Simulation summary

Calculations on the (11-20) facet of silver indium disulfide in P3m1, No. 156 (8.2 Å thick layer) with DFT (PBEsol) yield a surface energy of 0.22 J/m².
Calculations on the (100) surface of MgZnO2 in Pmn21 (6.6 Å film) with PBE0@PBE yield an electron affinity of 2.99 eV.
Calculations on the (11-20) facet of AlB2P2As in P3m1, No. 156 (8.7 Å thick layer) with DFT (PBE) yield a computed band gap of 0.52 eV.
Calculations on Rh2CoNiAl4 in P4/mmm, No. 123 with r²SCAN+rVV10 yield a net magnetic moment of 0.05 μB per atom.
Calculations on the (10-11) surface of RhCo in R-3m (9.0 Å film) with DFT (PBEsol) yield a mean distance to the nearest neighbour of 2.457 Å, a distance between the film's outermost nuclei of 8.286 Å and a shortest distance between two atoms of 2.392 Å.
Calculations on MnCo6Pt in P4/mmm, No. 123 with PW91 yield a density of states within about 0.4 eV of the Fermi level of 1.537 states/eV per atom, a spin polarisation near the Fermi level of -13.87 % and a largest spin moment on one atom of 1.488 μB.
Calculations on Ti2InC MAX phase with PET-MAD-S 1.6 (machine-learned potential) yield a volume of 15.0 Å³ per atom.
Calculations on the (110) facet of bcc gold (4.7 Å thick layer) with AM05 (remark: doubtful: it includes the strain energy of another functional's geometry) yield a surface energy of 1.07 J/m². Measurements on Au (Fm-3m) find a mean surface energy of 1.41 J/m² (near melting point).
Calculations on Ta3NbN4O4 in P1, No. 1 with HSE06@PBE yield a computed band gap of 3.20 eV.
With r²SCAN+D3(BJ), we obtain for the (0001) surface of α-quartz GeO2 in P3221 (7.6 Å film) (remark: doubtful: it includes the strain energy of another functional's geometry) a surface energy of 1.09 J/m².
With DFT (PBE), we obtain for silicon on the phosphorus site (site 1 of 2) in a sheet of AgP2BiS6 (on 1 of 6 sublattice sites) a lattice constant a of 6.464 Å, a height between the outermost atoms of 3.797 Å, a mean distance from the doped site to its 4 nearest neighbours of 2.166 Å and a change in area per atom of 0.069 %.
Calculations on the (11-20) facet of LuLa in P-6m2, No. 187 (7.1 Å thick layer) with DFT (PBEsol) yield a computed band gap of 0.00 eV.
With PBEsol0, we obtain for Y2ScGaAl2N6 in C2, No. 5 a computed band gap of 2.86 eV.
Calculations on the (110) facet of zinc-blende magnesium selenide (6.3 Å thick layer) with HSE06@PBE yield an electron affinity of 3.02 eV.
Calculations on Na5Li3HfO6 in R3 with DFT (PBEsol) yield a mean electron effective mass of 0.46 electron masses.
With DFT (PBE), we obtain for InGaAsSb in P3m1, No. 156 a density of states within about 0.4 eV of the Fermi level of 0.138 states/eV per atom.
Calculations on C substituting for B in LaRh3B in Pm-3m (1 in 8) with DFT (r2SCAN) (remark: doubtful) yield a density of states within about 0.4 eV of the Fermi level of 0.480 states/eV per atom.
Calculations on Cd substituting for Al (next to 5 Al and 7 Cu) in Cu3Al4 in C2/m (1 in 20) with DFT (PBE) yield a substitution energy of 0.68 eV.
Calculations on Ga2AlP2Sb in P3m1, No. 156 with PET-OMat-S (machine-learned potential) yield a volume of 23.6 Å³ per atom.
With MACE-MPA-0 (machine-learned potential), we obtain for a neutral molybdenum vacancy defect in NbMo in Cmmm, No. 65 (supercell size: 32 atoms, chemical potential limit: Mo-rich) a formation energy of 3.32 eV.
With PBE+D3(BJ), we obtain for Tl2Al2SSe3 in P3m1, No. 156 a lattice constant a of 3.865 Å, a lattice constant c of 16.50 Å, a density of 5.691 g/cm³, a mean distance to the nearest neighbour of 2.557 Å and a mean distance from Al to its 4 nearest neighbours of 2.527 Å.
With DFT (PBEsol), we obtain for TiAlO3 in R3c a lattice constant a of 4.959 Å, a lattice constant c of 13.33 Å, a density of 4.311 g/cm³, a mean distance to the nearest neighbour of 1.898 Å and a shortest distance between two atoms of 1.872 Å.
With hybrid DFT (HSE06), we obtain for the (0001) facet of hexagonal lanthanum trichloride (4.3 Å thick layer) a computed band gap of 6.62 eV. In experiments on bulk LaCl3 (P63/m), the band gap is 7.0 eV.
With DFT (PBEsol), we obtain for a neutral titanium vacancy defect (site 1 of 2) in ZrTiN2 in C2/m, No. 12 (supercell size: 24 atoms) a mean outward shift of the defect site's first shell of neighbours of 0.130 Å and a largest shift of a host atom of 0.138 Å.
Calculations on the (10-10) facet of LaY in P6_3/mmc, No. 194 (6.4 Å thick layer) with DFT (PBEsol) (remark: doubtful: it includes the strain energy of another functional's geometry) yield a surface energy of 0.90 J/m².
With DFT (PBE), we obtain for the (100) facet of Mg2SnSiN4 in I-4, No. 82 (4.7 Å thick layer) a mean distance to the nearest neighbour of 1.905 Å, a distance between the film's outermost nuclei of 2.558 Å and a shortest distance between two atoms of 1.751 Å.
With DFT (PBEsol), we obtain for zirconium on the indium site in Sc3In2N5 in C2/m, No. 12 (on 1 of 6 sublattice sites) a substitution energy of -4.11 eV.
With MACE-MPA-0 (machine-learned potential), we obtain for a neutral calcium vacancy defect (3-fold site) in orthorhombic dicalcium silicide (supercell size: 24 atoms, chemical potential limit: Ca-rich) a formation energy of 1.91 eV.
Calculations on Cs3OI in P6_3/mmc, No. 194 with SevenNet-l3i5 (machine-learned potential) yield a volume of 42.7 Å³ per atom.
With r²SCAN+D3(BJ), we obtain for phosphorus on the silicon site (site 1 of 4) in SnSi2C3 in Cm, No. 8 (on 1 of 8 sublattice sites) a substitution energy of 2.09 eV.
With r²SCAN+D3(BJ), we obtain for Zn substituting for Al in InGa3Al2P6 in Pmm2 (1 in 4) a computed widest gap near the Fermi level of 1.679 eV and a computed gap between filled and empty levels of 0.000 eV.
With DFT (PBEsol), we obtain for In3Ga2As3Sb2 in R3m, No. 160 a lowest optical phonon at the zone centre (negative if imaginary) of 24.87 cm⁻¹.